{"formula": "AlH3", "sg": "Pnnm", "case": "+1% uniaxial strain along [100]", "xc": "mBJ", "calculated bandgap [eV]": 5.12, "lab value": "unstrained AlH3 (R-3c): optical gap 3.72 eV (powder, UV-vis diffuse reflectance absorption edge)"}
{"formula": "tellurium-I", "case": "biaxial ε_∥ = +1%, (0001) plane", "xc": "r2SCAN", "remark": "without LO-TO splitting", "ω_max(Γ) [cm⁻¹]": 145, "lab value": "unstrained Te (hexagonal (trigonal) tellurium, P3121): highest zone-centre phonon 141.1 cm⁻¹ (Raman)"}
{"formula": "hexagonal chromium disilicide", "case": "under 3 GPa", "xc": "PET-OMat-S+D3(BJ) (machine-learned potential)", "lowest zone-center optical phonon frequency (negative if imaginary) [cm⁻¹]": 218.8}
{"formula": "zinc-blende SiGe", "sg": "F-43m", "case": "-2% strain applied along the [111] axis", "xc": "GW (G₀W₀@PBE)", "calculated bandgap [eV]": 0.84, "lab value": "Si0.5Ge0.5 (alloy, amorphous): optical gap 1.45 eV (film, hydrogenated a-Si,Ge:H, about 50 at.% Ge, glow discharge, Tauc plot)"}
{"formula": "CoCuIn2", "sg": "P-6m2", "case": "under 6 GPa", "xc": "PBEsol", "dilatation ΔV/V [%]": -5.208}
{"formula": "WMoSSe3", "sg": "Cm", "case": "biaxial ε_∥ = -0.8%, (100) plane", "xc": "GFN1-xTB (tight binding)", "remark": "doubtful", "average electron effective mass [m_e]": 0.79}
{"formula": "BaSrHfSnO6", "sg": "Pmmm", "case": "-1.6% strain applied along the [010] axis", "xc": "LDA", "calculated bandgap [eV]": 3.33}
{"formula": "TaMoAs2Cl2", "sg": "Cm", "case": "+1.2% strain applied along the [001] axis", "xc": "PBE+D3(BJ)", "volume [Å³ per atom]": 18.6}